According to r2SCAN+rVV10, orthorhombic CaGeP2 (Pna21) has a ρ of 3.20 g/cm³, an energy above the lowest-energy combination of other phases of 86 meV atom⁻¹ and a cohesive energy Ec of 3.99 eV atom⁻¹.

According to r2SCAN+rVV10, rhombohedral AgSnBr3 (R3c) has a computed bandgap energy of 2.62 eV.

At the r2SCAN level, orthorhombic HoO(OH) (Pmn21) shows a mean atomic volume of 11.3 Å3/atom.

At the r2SCAN+rVV10 level, Tl2SnTe2 (P1) shows a ρ of 7.77 g/cm³, an energy above the lowest-energy combination of other phases of 30 meV atom⁻¹ and a cohesive energy Ec of 2.93 eV atom⁻¹.

According to r2SCAN+rVV10, hexagonal PbB2O3F2 (P63cm) has a G of 65 GPa and a Young modulus of 156 GPa.

According to r2SCAN+rVV10, CsAlCl4 (I-4) has a mean atomic volume of 29.2 Å3/atom. In the lab, CsAlCl4 (Pnma) shows a volume of 32.35 Å³/atom (diffraction).

At the r2SCAN level, orthorhombic NaOH (Pbcm) shows a mean atomic volume of 9.5 Å3/atom. In the lab, NaOH (P21/m) shows a volume of 10.98 Å³/atom (diffraction).

At the r2SCAN level, orthorhombic LiYS2 (Pnma) shows a magnetic moment of 0.00 μB/atom.

According to r2SCAN+D4, monoclinic Lu(OH)Br2 (P21/m) has a mean atomic volume of 19.5 Å3/atom.

According to r2SCAN, hexagonal Pd6Al2Ge (P-62m) has a magnetic moment of 0.00 μB/atom.

At the r2SCAN level, half-Heusler ZrNiPb shows a computed bandgap energy of 0.46 eV.

At the r2SCAN level, monoclinic Li3Ni4TiO8 (C2/m) shows a magnetic moment of 0.19 μB/atom.

At the r2SCAN level, trigonal NaPt2Se3 (P-3m1) shows a ΔEf of -0.68 eV atom⁻¹.

At the PBE level, orthorhombic ReB2 (Pmmn) shows a computed bandgap energy of 0.00 eV.

At the r2SCAN level, orthorhombic Mn4CoGa (Imm2) (remark: the magnetic order is undecided) shows a largest atom-resolved magnetic moment of 3.73 μB, a spontaneous magnetization of 0.71 T, a magnitude of the spin polarisation of the Fermi-level density of states of 30 % and an energy by which FM order is favored over the best competing order of -130 meV per magnetic atom.

According to HSE06, trigonal Na2PdTe (P-3m1) has a computed minimum direct energy gap of 1.12 eV.

At the r2SCAN+U level, VPO4·H2O (C2/c) shows a current spin polarization along the optimal direction of 0.0 %, a largest altermagnetic splitting between spin-up and spin-down bands of 0.00 eV, an avg. altermagnetic splitting ΔE_avg of 0.000 eV and an E(lowest non-altermagnetic order) − E(lowest altermagnetic order) of -2.9 meV per magnetic atom.

According to r2SCAN, hexagonal La2PtSi3 (P6/mmm) has a magnetic moment of 0.00 μB/atom.

According to r2SCAN, tetragonal Y3Ge2 (P4/mbm) has a magnetic moment of 0.13 μB/atom.

According to r2SCAN+U, monoclinic BiVO3 (P21/c) has a mean atomic volume of 12.0 Å3/atom.

According to HSEsol, trigonal K3Bi2(PO4)3 (P-3) has a computed minimum direct energy gap of 5.12 eV, a computed band gap including spin-orbit coupling of 4.13 eV, a ρ of 4.50 g/cm³ and an energy above the lowest-energy combination of other phases of 36 meV atom⁻¹.

At the r2SCAN level, cubic NaLi2Bi (Fm-3m) shows a ρ of 4.83 g/cm³ and an energy above the lowest-energy combination of other phases of -7 meV atom⁻¹.

At the r2SCAN level, double perovskite La2CuMnO6 shows a ρ of 6.97 g/cm³, a cohesive energy Ec of 5.90 eV atom⁻¹ and a density of states at the Fermi level of 0.03 per eV per atom.

At the r2SCAN level, orthorhombic Ca2CrAs2 (Ibam) shows a largest atom-resolved magnetic moment of 3.30 μB, a spontaneous magnetization of 0.00 T and an energy by which FM order is favored over the best competing order of -64 meV per magnetic atom.